Computed values

Dy4MgAl3B16 (121) in No. 25 by DFT-r2SCAN → surface energy 2.17 J/m²
Ba11Cd6Sb12 in C2/m, temperature: 300 by r2SCAN+rVV10 → lattice thermal conductivity along c at 300 K by the Boltzmann equation in r2SCAN 0.44 W/(m K)
Fe7CoAl2Si6 in No. 166 by DFT-r2SCAN → volume 10.3 Å³ per atom
NbRhGe (331) in No. 216 by DFT-r2SCAN (remark: may be polar) → surface energy 2.27 J/m²
ThSe in Fm-3m by DFT-PBEsol → density 10.20 g/cm³, energy above competing phases -92 meV/atom, states at Fermi level 0.74 per eV per atom; vs experimental value: density 10.16 g/cm³ (NaCl type, X-ray density, X-ray diffraction)
BiIrSe3 in No. 62, temperature: 600, bands: hse06, carriers: electrons, doping: 19 by perturbation theory (r2SCAN) → electronic permittivity, as AMSET was given it 18.3
YFe3IrAs12 in R-3 by DFT-r2SCAN → shear modulus 99 GPa, Young's modulus 238 GPa
Fe2Si3 in No. 60, NSP calculation by DFT-r2SCAN → volume 11.7 Å³ per atom
YTe in No. 63 by DFT-r2SCAN → theoretical band gap 0.00 eV; vs experimental value: YTe (Fm-3m): band gap 0 eV (a metal, no gap)
V2Mo in P-3m1 by DFT-r2SCAN → shear modulus 64 GPa, Young's modulus 175 GPa
ZnInAl2As3Se in Pmm2 by DFT-HSE06 → magnetic moment 0.00 μB per atom
CaPtO3 (0001) in No. 148 by DFT-r2SCAN → ionization energy 5.64 eV
Na4Zn2SnGeS8 in No. 1 by DFT-HSE06 → theoretical least direct gap 3.23 eV
Cs6ZnTl6Ge6 in No. 148, temperature: 300 by DFT-HSE06 → lattice thermal conductivity along c at 300 K by the Boltzmann equation in HSE06 0.22 W/(m K)
Cu2Hg3Ga2S2Cl6 (010) in No. 15 by DFT-r2SCAN → ionization energy 5.13 eV
scheelite-type CsReO4 by r2SCANh → formation energy -2.01 eV per atom; vs experimental value: CsReO4 (Pnma): formation enthalpy -1104 kJ/mol (evaluated thermochemical data)